First-principles data

DFT (r2SCAN) run on beta-Y2Si2O7 (C2/m) finished: ρ = 4.007 g/cm³, mean nearest-neighbour (NN) spacing = 1.740 angstrom, a-axis length = 6.885 angstrom, b = 8.991 angstrom, unit cell dimension c = 4.733 angstrom, lattice angle β of the conventional cell = 101.8 deg [experimental value: density = 4.02 g/cm³ (β, theoretical (X-ray) density), a = 6.873, b = 8.97, c = 4.718 Å (298 K, on the paper's own axes)]
DFT (r2SCAN) run on Sc3Tl2InTe6 (C2/m) finished: ρ = 6.247 g/cm³, mean nearest-neighbour (NN) spacing = 3.068 angstrom, a-axis length = 7.364 angstrom, b = 12.75 angstrom, unit cell dimension c = 8.426 angstrom, lattice angle β of the conventional cell = 106.9 deg
DFT (r2SCAN) run on TiNb2CoIr2Al6 (Cmmm) finished: ρ = 7.964 g/cm³, mean nearest-neighbour (NN) spacing = 2.586 angstrom, a-axis length = 4.100 angstrom, b = 12.30 angstrom, unit cell dimension c = 6.938 angstrom, mean bond length at the Ti site for 12-fold coordination = 2.847 angstrom
DFT-PBEsol run on P2Se3 (P21/m) finished: ρ = 4.594 g/cm³, mean nearest-neighbour (NN) spacing = 2.397 angstrom, a-axis length = 6.604 angstrom, b = 3.572 angstrom, unit cell dimension c = 9.160 angstrom, lattice angle β of the conventional cell = 91.22 deg
DFT (r2SCAN) run on InGa4AlNSb5 (Cm) finished: ρ = 5.481 g/cm³, mean nearest-neighbour (NN) spacing = 2.434 angstrom, a-axis length = 21.65 angstrom, b = 4.222 angstrom, unit cell dimension c = 7.326 angstrom, lattice angle β of the conventional cell = 109.3 deg
DFT (r2SCAN) run on LaCuGa2 (R-3m) finished: ρ = 6.823 g/cm³, mean nearest-neighbour (NN) spacing = 2.676 angstrom, a-axis length = 4.182 angstrom, unit cell dimension c = 16.48 angstrom, mean Cu-site bond distance (CN = 6) = 2.512 angstrom
DFT (r2SCAN) run on Mn3WV8 (P-4m2) (remark: doubtful) finished: ρ = 7.556 g/cm³, mean nearest-neighbour (NN) spacing = 2.579 angstrom, a-axis length = 4.891 angstrom, unit cell dimension c = 6.948 angstrom, mean bond length at the W site for 16-fold coordination = 2.903 angstrom, mean bond length at the Mn site for 16-fold coordination = 2.904 angstrom
DFT (r2SCAN) run on RbTaF3 (Pm-3m) (remark: doubtful: the cells may be in different spin or electronic states, so their differences needn't come from the stated change) finished: ρ = 6.714 g/cm³, mean nearest-neighbour (NN) spacing = 2.333 angstrom, a-axis length = 4.309 angstrom, mean Ta-site bond distance (CN = 6) = 2.154 angstrom